Computed values

Crystal	Symmetry	Case	measured	Method	Remark	Result
RhSi	P2_13	isolated [100] wire in vacuum, 1.06 nm in diameter,, 32-atom Rh16Si16 repeat unit	-	r2SCAN meta-GGA	-	fractional coordination loss 1 − ⟨Z⟩/Z_bulk of the ideal cut (neighbors within 2.98 Å) 25 %; fraction of atoms with CN < CN_bulk in the ideal bulk-truncated structure 69 %
gaseous YCl3(PH3)⁻	-	doublet, anion of: trichloro(phosphine)yttrium	-	ωB97X-D3(BJ)	-	largest Cl–Y–P bond angle 154 deg
CH3C(C)C(CH)CH3* → CH3C(C)C(C)CH3* + H* on Ru/Si-terminated RuSi(110) with the CsCl structure	-	-	-	harmonic transition-state theory on r²SCAN+rVV10//rev-vdW-DF2	the same calculation in rev-vdW-DF2 missed its lab check on barriers	log10(k1/s⁻¹), forward step, T = 200 °C 9.9; log10(k1/s⁻¹), forward step, T = 300 °C 10.5; log10(k1/s⁻¹), forward step, T = 400 °C 10.9; log10 of the reverse rate constant in s⁻¹ at 300 °C, per site at unit coverages 9.6
bare Co(0001) surface	-	C atom (bonded to 2 F and C, and to Co of the surface; one of 2 alike) of intact adsorbed hexafluorobutadiene, θ = 1.19 nm⁻²	-	r²SCAN on r²SCAN+rVV10 geometries	-	ground-state partial charge on C from Bader analysis 1.07 e; Bader charge of C with the core hole (hole charge included) 0.17 e; extra electrons in the adsorbate's Bader volumes with the core hole relative to the ground state (overestimate of charge transfer) 0.92; difference between the highest and lowest initial-state C 1s shifts of like atoms 0.24 eV
β-Ga2O3	-	O-site N, charge state +2, 3-fold coordinated O site, C1 symmetry	-	PBEsol at r²SCAN's lattice	-	d(N–O) at the defect 1.353 Å
isolated slab with 6 metal-atom layers built from bulk non-polar Pbcn ZrO2 in the (100) orientation	-	+3% biaxially strained bare slab, indexed to a 5.0 × 5.6 × 5.2 Å cell	-	LDA on r²SCAN+rVV10 geometries	not checked against measurements	ΔE_bulk of the parent crystal at the same strain vs. the strain-free m-phase (P21/c) 234.2 meV per cation
gaseous RuCp2	-	name: bis(cyclopentadienyl)ruthenium	-	ωB97M-V//ωB97X-D3(BJ)	-	Ru 4d character of the orbital vacated on vertical ionization 85 %; C 2p character of the orbital vacated on vertical ionization 14 %; root-mean-square (RMS) radius of the orbital from which the electron is removed in vertical ionization 1.3 Å
anatase-type TiO2	-	film orientation: (112), biaxial strain: -2%, SG: C2/c	-	r²SCAN+rVV10	not checked against measurements	strain energy E_strain relative to the zero-stress cell 20.2 meV per formula unit; in-plane stress (σxx + σyy)/2 (tensile positive) -4.9 GPa
δ-Ni5Ga3	-	a < b setting	a = 6.72, b = 7.53, c = 3.77 Å (diffraction, on the paper's own axes)	DFT (PBEsol)	-	lattice parameter a 6.6695 Å; cell parameter along the b axis 7.4281 Å; lattice constant c 3.6923 Å
SrTiO3 with the perovskite structure	-	(110) film at -2% biaxial strain, space group Imma, pseudocubic axes a ≤ b	-	DFT-LDA	the same calculation in r2SCAN+rVV10 missed its lab check; functionals disagree on whether it's polar; r2SCAN+rVV10 missed a lab check of how strain shifts anatase's soft mode; omits the quantum motion that keeps real SrTiO3 non-polar	soft-mode frequency along the a axis 77 1/cm; soft-mode wavenumber along b 77 1/cm; soft-mode frequency along the c axis 154 1/cm; fraction of the a-axis ionic permittivity due to the soft mode 0.17; fraction of the b-axis ionic permittivity due to the soft mode 0.82; fractional soft-mode contribution to ε_ion along c 0.76
model native oxide of Cu: Cu2O(100), bridging OH coverage 5.6 per nm²	-	MoCl5 adsorbed on a full inhibitor layer of butanethiol (bound by BuSH + OH* → C4H9S* + H2O; 5.6 per nm²), less one molecule per cell,, 1.43 nm² surface unit cell	-	HSE06-D3(BJ)//r²SCAN+rVV10	not checked against measurements; its electronic state is in doubt	molecular E_ads, negative for exothermic adsorption -1.62 eV
HNEt2 adsorbed on bare C54-TiSi2(001)	-	coverage 0.64 per nm², intact	-	rev-vdW-DF2	the thin slab distorts; the surface is metastable, as it has a lower form	minimum N-Ti distance between adsorbate N and surface Ti 2.31 Å
Hf0.5Zr0.5O2 in the monoclinic P21/c phase with cation-site fractions of 6.25% Ga and 6.25% Sc and a compensating O-site vacancy fraction of 3.12%	-	fully relaxed, single Hf14Zr14Ga2Sc2O62 SQS	-	r2SCAN meta-GGA	-	one third of the trace of the static dielectric tensor at fixed strain 18.7; lowest eigenvalue of the clamped static dielectric tensor 16.0; middle eigenvalue of the static dielectric tensor at fixed strain 19.1; largest eigenvalue of the static dielectric tensor at fixed strain 21.0
a-InGaZnO (In:Ga:Zn = 1:1:2)	-	O atom (bonded to 4 Zn; 2.79 Å from the defect) at an O vacancy holding one H (charge -1; as H on metal; the missing O was bonded to 1 In, 1 Ga and 2 Zn; nearest metals In at 1.7 Å, In at 2.1 Å, Zn at 2.2 Å, Ga at 2.7 Å and Zn at 3.2 Å)	-	r2SCAN meta-GGA	not checked against measurements; a learned potential made the glass; metals trap two of the electrons, and in HSE06 such forms are almost never as stable as charge +1; includes a lasting rearrangement of the glass; without the cell's charged background, about 0.2 eV higher per unit of positive charge; with the core hole its sign may differ	initial-state O 1s core-level binding energy shift relative to the O average in the defect-free film 0.05 eV; O 1s binding energy shift without final-state effects, relative to the same atom in the absence of the defect -0.21 eV
Ge2H6 on hydroxylated α-cristobalite SiO2(101) with 4.9 Q3 silanols per nm²	-	molecularly adsorbed at 0.61 per nm²	-	r²SCAN+rVV10	-	min. nonbonded d(Ge···O), Ge in adsorbate, O in surface 3.43 Å; maximum change in Ge–H bond length upon adsorption 0.003 Å; largest Ge-Ge bond length change upon adsorption 0.002 Å
Al3Sc	Pm-3m	Ta_Sc at the (111) CTB, mirror twin	-	PBEsol on rescaled r²SCAN geometries (VASP)	not checked against measurements; the reference site may not be converged	segregation energy at the site closest to the fault plane (negative = bound) 0.085 eV; E_seg at the most stable site near the fault, negative for binding 0.004 eV
near-interface oxygen vacancy in a-HfO2/a-SiO2	-	interface 1, depth 0.3 Å into a-HfO2, CN(Hf) = 1, CN(Si) = 1	-	TASK	one site in one model; a lower structure may be missing; the same calculation in HSE06 missed its lab check	(+2/0) charge transition level above the a-HfO2 VBM 2.87 eV
model 4 of a 4H-SiC slab with SiO2-covered polar surfaces	-	Si atom (bonded to 4 C at 1.83 to 1.90 Å; 1.8 Å from the defect's centre; 1.4 Å into the 4H-SiC from the interface at the C face (000-1) of 4H-SiC) at a C dangling bond (backed by three Si) (charge 0; spin moment 1 μB; 1.0 Å into the 4H-SiC from the interface at the C face (000-1) of 4H-SiC) in a stack	-	r²SCAN ΔSCF on HSE06 geometries	atoms' shifts narrowly missed their lab check; one small model of the interface; the mean of any spin-split line; the frozen core made Si's shifts 12% too large in test molecules	Si 2p core-level shift relative to the same atom in the defect-free structure -0.04 eV
one Pt atom on free-standing monolayer 1H-MoTe2 with one Mo vacancy	-	-	-	r²SCAN+rVV10	this method missed its lab check	adsorption energy at the most stable site, relative to the isolated atom (positive = bound) 7.98 eV; energy at the most stable site relative to bulk Pt -1.87 eV; energy at the most stable site relative to an adatom on the pristine sheet -4.35 eV
H/Si(100)-(2×1) (1 H on each dimer atom)	-	ordered monolayer of the alkene C12H7F17 (Si-H* + R-CH=CH2 → Si-CH2CH2R*, R = 1H,1H,2H,2H-perfluorodecyl), coverage 3.38 molecules nm⁻², 2 per surface cell	-	optB88-vdW on rev-vdW-DF2 geometries	this kind of calculation missed its lab check; such changes were mostly too negative	vacuum level shift ΔE_vac on coating, excluding band bending 0.67 eV
beta-Si3N4	P63/m	Ge migration by the interstitial mechanism, path: the lowest for long-range travel along one line, charge 0	-	HSE06 hybrid DFT	not checked against measurements	migration barrier 0.07 eV; ΔVm (> 0 if the migration barrier rises under compression) -0.3 Å^3; dE_m/dε for in-plane biaxial strain, (001) plane (ε > 0 in tension) -8 meV/%; strain coefficient of the migration energy under uniaxial tension along [100] -2 meV/%
wurtzite GaN	P6_3mc	Ga-site Au	-	HSE06 hybrid DFT	-	highest stable charge state 1 e; minimum stable charge state -2 e
intermediate in the aqueous cleavage of the Si-O bond of Si(OH)3-OSn(OH)3 (a cluster model of a silicate of Sn) by water	-	3 further explicit waters, in pure water, associative path; at this point: adduct	-	ωB97M-V/SMD//B3LYP-D4	-	Si-O Wiberg bond order (bond to the leaving group) 0.42; charge of the central Si in Knizia's intrinsic atomic orbital scheme 1.88 e; partial charge on the leaving oxygen from intrinsic atomic orbital analysis -0.84 e
bare Ir(111) surface	-	surface Ir atom (bonded to 9 Ir, and to C of the adsorbate; 0.1 Å above the adsorbate-free surface's top heavy atom) beside intact adsorbed CH3, θ = 0.98 nm⁻²	-	r²SCAN ΔSCF on r²SCAN+rVV10 geometries	-	iridium 4f7/2 electron binding energy below the Fermi level after calibration against a single experimental peak 60.49 eV; Ir 4f7/2 BE shift from the substrate signal -0.32 eV; initial-state component of the Ir 4f7/2 binding energy shift with respect to the substrate line -0.41 eV; core-hole screening contribution to the Ir 4f7/2 BE shift relative to the substrate signal 0.09 eV
gas-phase DEA reaction HfHF2 + e⁻ → HfF2 + H⁻	-	-	-	PBE0-D3(BJ)//ωB97X-D3(BJ)	not checked against measurements; the spin-orbit correction may lower a closed shell slightly too much	thermochemical onset at 0 K 2.46 eV
amorphous In-Ga-Zn oxide (In:Ga:Zn = 1:3:2)	-	O atom (neighbours Ga at 1.86 Å (which has 3 O), Zn at 2.00 Å (4 O), Zn at 2.10 Å (5 O), In at 2.19 Å (5 O); 2.54 Å from the defect) at an O vacancy (charge +1; the missing O was bonded to 2 Ga and 1 Zn; nearest metals Ga at 1.8 Å, Ga at 1.8 Å, Zn at 2.1 Å, Ga at 2.9 Å and Zn at 3.5 Å)	-	LAK on r²SCAN geometries	not checked against measurements; a learned potential made the glass; this form is never the stable one in HSE06	contact hyperfine parameter for O-17 -33.7 MHz; ¹⁷O hyperfine coupling Axx (smallest-magnitude principal value) -19.7 MHz; principal ¹⁷O HFCC (middle in magnitude) -20.0 MHz; ¹⁷O hyperfine principal value (largest in magnitude) -61.3 MHz
ordered Hf0.5Zr0.5O2	Pc	O vacancy defect next to interstitial H, polar orthorhombic phase, Hf and Zr in alternate (001) planes, charge -1, on the O site with 2 Hf at 2.13 to 2.25 Å and 2 Zr at 2.13 to 2.26 Å, atom: Hf with 1 H at 1.98 Å and 6 O at 2.06 to 2.23 Å, 2.0 Å from the defect	-	PBEsol ΔSCF on r²SCAN geometries	such values missed their lab check, which had only other elements; the frozen core may make Hf's shifts 10 to 20% too large	change in hafnium 4f binding energy from its perfect-crystal value -0.68 eV
a-InGaZnO4	-	O atom (bonded to 1 In, 2 Ga and 1 Zn; 3.86 Å from the defect) at an O vacancy holding one H (charge +1; as H on metal; the missing O was bonded to 2 Ga and 2 Zn; nearest metals Zn at 1.7 Å, Ga at 1.7 Å, Ga at 2.3 Å, Zn at 2.6 Å and Zn at 3.6 Å)	-	r2SCAN meta-GGA	such values missed their lab check; a learned potential made the glass	¹⁷O NMR quadrupolar coupling parameter C_Q 3.69 MHz; quadrupole asymmetry parameter η 0.58
gas-phase dissociative electron attachment e⁻ + 4-NCC6H4NH2 → C6H6N⁻ (SMILES Nc1cc[c]cc1) + CN	-	parent molecule: 4-aminobenzonitrile	-	ωB97M-V//ωB97X-D3(BJ)	not checked against measurements; unsure, as CCSD(T) disagrees	thermochemical onset at 0 K 5.17 eV
interstitial H near the interface of SiO2 on Si(111)	-	5.3 Å into the amorphous SiO2 from interface 2, bonded to 1 O at charge +1, bonded to 1 Si at charge -1	-	r2SCAN meta-GGA	one site in one model; a metastable level in HSE06; the same calculation in HSE06 missed its lab check	0/-1 CTL with respect to the VBM of Si 0.40 eV
pristine W(110)	-	reaction Hf(NEtMe)4 → Hf(NEtMe)3* + NEtMe* (Hf(NEtMe)4 = tetrakis(ethylmethylamido)hafnium), 1.13 nm² periodic slab, gas held at 10 Pa	-	transition-state theory on r²SCAN+rVV10	this method missed its lab check on sticking probabilities; crowded by its periodic images; the product can fall back, so it assumes a further step that takes 1 s; with estimated vibrations	log10 of the site-normalized net reaction rate in s⁻¹ at 150 °C, with competing channels neglected 2.6; log10 of the site-normalized net reaction rate in s⁻¹ at 250 °C, with competing channels neglected 2.1; log10 of the site-normalized net reaction rate in s⁻¹ at 350 °C, with competing channels neglected 1.7; log10 of the site-normalized net reaction rate in s⁻¹ at 450 °C, with competing channels neglected 1.4
dissociation of adsorbed Al(C2H5)F2 into adsorbed AlF2 and C2H5 on the Al-terminated Al3Ti(110) surface	-	-	-	harmonic transition-state theory on r²SCAN+rVV10//rev-vdW-DF2	the same calculation in rev-vdW-DF2 missed its lab check on barriers	log10(k1/s⁻¹), forward step, T = 200 °C 7.0; log10(k1/s⁻¹), forward step, T = 300 °C 8.0; log10(k1/s⁻¹), forward step, T = 400 °C 8.7; log10 of the reverse rate constant in s⁻¹ at 300 °C, per site at unit coverages 12.6; log₁₀ of the surface reaction probability per collision from the gas phase at 300 °C 0.0